Simulation summary

rMS-RPBEl run on rock-salt NbC finished: calculated band gap = 0.00 eV; vs lab value: band gap 0 eV (a metal, no gap)
r2SCAN+rVV10 run on Mo1 S2 Se2 Ti1 [P3m1, #156] finished: density of states within about 0.4 eV of the Fermi level = 0.272 states/eV per atom
DFT-LDA run on Co1 Ni1 Pt2 [Pmmm, #47], 1:1 superlattice finished: net magnetic moment = 0.73 μB/atom
GGA-PBEsol run on As1 P1 S4 Te2 [P1, #1], 1:1 superlattice finished: volume = 28.1 Å³/atom